r2SCAN gives CuMn7C2 in P4/mmm a net moment of 1.88 μB per atom.

PBEsol gives KEuHfCrO6 in F-43m a net moment of 0.80 μB per atom.

PBEsol gives Ru2SrPbO6 in Imm2, No. 44 (keeping the BaSrRu2O6 lattice) a net moment of 0.33 μB per atom.

PBEsol predicts that MnWB8 in P2/m, No. 10 (keeping the CrMnB8 lattice) has a net moment of 0.05 μB per atom.

PBEsol predicts that W5Co in Cmmm (at 5 GPa) has a net moment of 0.26 μB per atom.

PBEsol predicts that Fe4CdP4S in I4/mmm, No. 139 has a net moment of 0.33 μB per atom.

PBE gives MnFe3B4 in Pm (+2% biaxial strain in the (001) plane) a net moment of 0.66 μB per atom.

optB86b-vdW gives VC in Fm-3m, No. 225 (keeping the TaC lattice) a net moment of 0.00 μB per atom.

revTPSS gives NiAs-type CrSb a net moment of 1.39 μB per atom.

PBE gives Ta2V3Cu in P63/mmc a net moment of 0.00 μB per atom.

LDA predicts that MnBr2 in C2/m (at 1.5 GPa) has a net moment of 0.00 μB per atom.

PBEsol predicts that SnCoCu2Se4 in I-42m, No. 121 ((110) biaxial strain, ε = +1.2%) has a net moment of 0.31 μB per atom.

WC predicts that gamma′-Ni3Ga has a net moment of 0.16 μB per atom. Experimentally, Ni3Ga (Pm-3m) has a saturation moment per atom of 0.122 μB (doped with 1 at.% Fe; printed per Fe atom, magnetization).

PBEsol gives MnHfSr2O6 in P4/mmm, No. 123 (-3% [001] uniaxial strain, lateral dimensions fixed) (remark: not the ground state) a net moment of 0.30 μB per atom.

WC gives Co2FeAl in Fm-3m (on the lattice of Co2FeSi) a net moment of 1.23 μB per atom. Experiment gives unstrained Co2FeAl (Fm-3m) a saturation moment per atom of 1.32 μB (low temperature compared to Tc, SQUID magnetometry).

LDA predicts that PdNi in R-3m, No. 166 has a net moment of 0.46 μB per atom.

r2SCAN+rVV10 gives Fe2BiAlO6 in R3, No. 146 a net moment of 0.60 μB per atom.

r2SCAN predicts that HfCo2O4 in P4_1, No. 76 has a net moment of 0.00 μB per atom.

LDA predicts that a 2D slab of CrSbS3 (under an in-plane biaxial strain of -2.4%) has a net moment of 0.57 μB per atom.

LDA gives Ni3Pd in Cmmm, No. 65 a net moment of 0.55 μB per atom. Measurements on Ni0.75Pd0.25 (alloy, Fm-3m) find a saturation moment per atom of 0.59 μB.

PBE predicts that FeMn2Te3 in R-3c, No. 167 ((0001) biaxial strain, ε = +3%) has a net moment of 1.55 μB per atom.

LDA predicts that NiPtFe in P3m1, No. 156 (+2% equibiaxial strain in (0001), other strain components zero) has a net moment of 1.23 μB per atom.

PBE gives Al2Cr3Ta5C6 in P3m1, No. 156 ((0001) biaxial strain, ε = -1.5%) (remark: doubtful) a net moment of 0.28 μB per atom.

PBEsol gives L10 FeNi (P4/mmm symmetry prior to optimization) a net moment of 1.58 μB per atom. When Fe0.5Ni0.5 (alloy, Fm-3m) is measured, the saturation moment per atom is 1.65 μB (magnetisation).